Crystal	Space group	Case	Method	Remark	Result	experiment
Pb₂RbI₅	I4/mcm	at p = 6 GPa	PBEsol	-	lattice parameter a 8.411 Å; c-axis length 14.06 Å; crystallographic density Dx 7.576 g/cm3; average distance from each atom to its closest neighbor 3.168 Å; shortest bond length from I to its first coordination sphere 3.109 Å; longest I bond length in the first coordination shell 3.193 Å	-
ordered Cs₀.₅K₀.₅GeBr₃	Pm	uniaxially strained by -3% along [100]	r²SCAN+D3(BJ)	doubtful	hole conductivity effective mass (directional harmonic mean) 2.064 m_e	-
B2 RuV	-	under biaxial strain of -1% in the (001) plane	LDA	doubtful	minimum optical phonon frequency ω_min at the Γ point (imaginary modes negative) 80.88 cm^-1	-
Hg₂Ge	I4₁/amd	-	PET-OMat-S (machine-learned potential)	doubtful	atomic volume 24.2 A^3/atom	-
Ni₂AsBr	P3m1	at p = 4 GPa	rVV10	-	lattice parameter a 3.590 Å; crystallographic density Dx 6.172 g/cm3; average distance from each atom to its closest neighbor 2.369 Å; avg. NN distance at the Ni site (7 neighbors) 2.463 Å	-
ordered Cd₀.₂₅Zn₀.₇₅S	P3m1	under biaxial strain of +0.75% in the (101̄0) plane	Stillinger-Weber (force field)	-	atomic volume 21.1 A^3/atom	-
O3-CoNaO₂	R3̄m	-	PBEsol	doubtful	hole conductivity effective mass (directional harmonic mean) 5.274 m_e	-
Hf₂Si₄C₅	R3̄m	-	rVV10	-	atomic volume 12.0 A^3/atom	-
SnCdSi2O6	C2/c	-	PBEsol	-	E_form -2.19 eV/atom	-
magnesite (MgCO₃)	R3̄c	-	PBE	-	crystallographic density Dx 2.912 g/cm3; average distance from each atom to its closest neighbor 1.463 Å; lattice parameter a 4.685 Å; c-axis length 15.18 Å; avg. NN distance at the Mg site (6 neighbors) 2.126 Å	density = 3.04 g/cm³ (magnesite, synthetic), a = 4.633, c = 15.016 Å (magnesite)
1T-TaS₂	P3̄m1	-	LDA	doubtful: it includes the strain energy of another functional's geometry	energy difference ΔE with respect to the trigonal prismatic 2H phase 22.01 meV atom⁻¹	-
SnCu₂V	Ama2	-	PBE	-	total magnetic moment per atom 0.17 Bohr magnetons per atom	-
LaIrGe3	I4mm	-1% biaxial strain in the (001) plane	r²SCAN+rVV10	-	mean density of states in a window of roughly ±0.2 eV centred on EF 0.274 states/eV per atom	-
ordered GaSn₀.₇₅Ge₀.₂₅	I4̄2m	lattice fixed to that of Ga₄Sn₃Pb	PBEsol	-	average distance from each atom to its closest neighbor 2.744 Å; avg. NN distance at the Ge site (10 neighbors) 3.193 Å	-
RuBr₃	-	ultrathin sheet	PBEsol	-	largest local spin magnetic moment μ_spin 0.677 μ_B	-
LaTbTe₆	-	ultrathin sheet, biaxially strained in plane by +0.8%	r2SCAN	doubtful	work function Φ 5.11 eV	-
ZnTaB₄	Pmmm	-	PBE	-	minimum optical phonon frequency ω_min at the Γ point (imaginary modes negative) 38.99 cm^-1	-
ordered W₀.₇₅Mo₀.₂₅Si₂	C2/m	uniaxially strained by -0.75% along [010]	PBEsol	-	longest Si bond length in the first coordination shell 2.621 Å; mean ε_trans 0.146 %	-
AlInO₃	P6₃/mmc	-	SevenNet-0 (machine-learned potential)	-	atomic volume 11.3 A^3/atom	-
ordered Ta₁.₅Nb₁.₅CN₂	Pm	under biaxial strain of -1% in the (010) plane	PBE	-	atomic volume 11.6 A^3/atom	-
ZrGeO4	Cmmm	-	LDA	without LO-TO splitting	highest optical phonon frequency at Γ 801 cm^-1	ZrGeO4 (I41/a): highest zone-centre phonon = 802 cm⁻¹ (powder, Raman spectroscopy)
AuNaCl₂	Amm2	-	PBE	doubtful: it includes the strain energy of another functional's geometry	E_form -0.79 eV/atom	-
ordered VTa₀.₅Nb₀.₅O₄	Immm	spin polarization neglected	r2SCAN	doubtful: it includes the strain energy of another functional's geometry	relative energy vs. FM start 829.4 meV per V atom	-
GdNi2In7	I4/mmm	-	PBE+U	-	atomic volume 22.2 A^3/atom	-
MoLiSO	R3m	at p = 10 GPa	PBEsol	-	ΔV/V0 -7.904 %	-
geikielite (TiMgO₃)	R3̄	-	PET-MAD-S 1.6 (machine-learned potential)	-	atomic volume 10.2 A^3/atom	volume = 10.25 Å³/atom (diffraction)
ordered WTaS₁.₅Se₂.₅	P3m1	-	optB88-vdW	-	atomic volume 20.9 A^3/atom	-
AlGa₃N₃Sb	P3m1	-	MACE-MPA-0 (machine-learned potential)	doubtful: it relaxed to a cell whose proportions differ from the given one's by over 8%	minimum optical phonon frequency ω_min at the Γ point (imaginary modes negative) 46.81 cm^-1	-
Mn2NiO3	P-3m1	-	r2SCAN	-	atomic volume 10.1 A^3/atom	-
2H-SiC	-	under biaxial strain of +0.75% in the (0001) plane	r2SCAN	-	atomic volume 10.5 A^3/atom	unstrained SiC (P63mc): volume = 10.34 Å³/atom (diffraction)
NiCdCl₄	C2/m	-	rVV10	-	total magnetic moment per atom 0.33 Bohr magnetons per atom	-
Ni₂CoFe	Pmmm	lattice fixed to that of FeCoPt₂	revPBE	-	total magnetic moment per atom 1.55 Bohr magnetons per atom	-